Simulation summary

Crystal  Symmetry  Theory  Remark  Result  measured
tetragonal tin monoxide  -  HSE06 with spin-orbit coupling  -  computed energy band gap 0.49 eV  band gap 0.7 eV (indirect, approximate)
Ba2LaTaO6  C2/m  G0W0@r2SCAN  -  minimum direct gap from r²SCAN-based G₀W₀ 5.57 eV; minimum direct gap minus fundamental gap from G0W0 on top of r2SCAN 0.10 eV  -
GaSbO3  Pc  DD-r2SCANH with spin-orbit coupling  -  minimum direct energy gap less the fundamental gap with the dielectric-dependent hybrid DD-r²SCANH 0.00 eV  -
AgAuTe2  P-3m1  r2SCAN+rVV10  -  cell volume per atom 24.5 Å3/atom  -
NaGa2  Imma  r2SCAN meta-GGA  -  E_form -0.20 eV atom⁻¹  -
Ac2SnTe4Se3  Amm2  r2SCAN+rVV10, for the best-conducting or the mean polarisation  above a zero of ε1 at 2.89 eV that is too damped to count  first plasmon energy E_p (best-conducting or mean polarisation) 14.48 eV  -
AlPS4  P-42c  r2SCAN+D4  -  cell volume per atom 24.3 Å3/atom  AlPS4 (P222): volume 23.99 Å³/atom (diffraction)
Sc2TiB4H2  R-3m  r2SCAN meta-GGA  -  cell volume per atom 9.1 Å3/atom  -
TaAs2S2  P3m1  r2SCAN+D3  -  density 6.36 g/cm³; energy above the convex hull of competing phases 26 meV atom⁻¹; density of states at the Fermi level 0.49 per eV per atom  -
Na2SrTa2O7  I4/mmm  r2SCAN meta-GGA  or more  largest principal value of the conduction-band effective mass tensor 50 m_e  -
LiTaH4  I41/amd  r2SCAN meta-GGA  -  density 7.18 g/cm³; cohesive energy 3.42 eV atom⁻¹; density of states at the Fermi level 0.142 per eV per atom  -
Sr7ClF13  P-6  r2SCAN meta-GGA  -  E_form -4.11 eV atom⁻¹  -